compound	symmetry	system	measured	theory	remark	result
tetragonal CdCu₂SnTe₄	I4̄2m, tetragonal	-	-	HSE06 hybrid DFT	doubtful	calculated largest energy gap near the Fermi level 0.673 eV
monoclinic MoSe₆VW	Cm, monoclinic	nanosheet, 2-layer stack	-	HSE06+D3(BJ)	-	largest single-site spin moment (m_max) 1.247 μ_B
trigonal Bi₂Ga₃SbSe₆Te₃	P31m, trigonal	-	-	rev-vdW-DF2	-	formation enthalpy -0.28 eV atom⁻¹
B2 CuPd	Pm3̄m, cubic	gallium dopant on a copper site, Ga doping level: 6.25%	-	r2SCAN meta-GGA	-	density of states N(E) averaged over approximately EF ± 0.4 eV 0.596 states/eV per atom
orthorhombic CrInO₆Sc	Fmm2, orthorhombic	-	-	TASK	-	median energy of optical excitations 6.112 eV
orthorhombic CoGeTe	Pbca, orthorhombic	neutral missing tellurium atom, periodic cell with 24 atoms	undoped CoGeTe (orthorhombic, Pbca): band gap 0.6 eV (approximate)	HSE06 hybrid DFT	-	calculated HOMO-LUMO gap 0.194 eV; calculated largest energy gap near the Fermi level 0.203 eV
rhombohedral Al₂BaPt (112̄0)	R3m, rhombohedral	thickness t = 4.4 Å	-	rMS-RPBEl	-	electron work function 2.93 eV
β-gallium(II) selenide	-	lithium dopant on a gallium site, 1 out of 16	undoped GaSe (P63/mmc): band gap 2.0 eV	DSH	-	calculated largest energy gap near the Fermi level 0.904 eV
KCu2NbSe4	Pm	Ni substituting for Cu (site 2 of 2), 1 in 8	-	HSE06 hybrid DFT	-	substitution energy E_sub -0.22 eV
triclinic As₂Ni₈Sn (100)	P1̄, triclinic	thickness t = 4.1 Å	-	DFT-LDA	-	density of states N(E) averaged over approximately EF ± 0.2 eV 0.901 states/eV per atom
cubic AlMgNiRu (110)	F4̄3m, cubic	thickness t = 16.8 Å	-	HSE12	doubtful	density of states N(E) averaged over approximately EF ± 0.2 eV 0.312 states/eV per atom
rhombohedral ordered In₀.₂Ga₀.₈P	R3m, rhombohedral	-	-	HSE06 hybrid DFT	-	formation enthalpy -0.46 eV atom⁻¹